First-principles data

crystal	space group	case	method	theoretical band-gap energy [eV]	experiment
Zn₂PN₃	Cmc2₁, orthorhombic	-	LMBJ	3.9	band gap 4.2 eV (powder, N K-edge X-ray emission and absorption spectroscopy)
Ga₃BiSeTe₅	Cm, monoclinic	same cell size and shape as BiSb₃SeTe₅	HISS	0.4	-